DFT results

Formula  Symmetry  observed  Method  Volume [Å³ per atom]
TeSe  P4/nmm, No. 129  -  r2SCAN  32.2
Pt₆AsTe₃  R3m, No. 160  -  r2SCAN  20.6
Be₃MoN₄  P4̄3m, No. 215  -  r2SCAN  8.8
Te₈S  C2, No. 5  -  r2SCAN  35.1
ScAl₅C₄O  R3m, No. 160  -  r²SCAN+rVV10  11.5
BiCoO(PO4)  P21/c  volume = 12.66 Å³/atom (diffraction)  r²SCAN+U  12.8
MgSi2O5  P-1  -  r2SCAN  13.7
Tb4MgGa6Al6  Im-3m  -  r2SCAN  19.3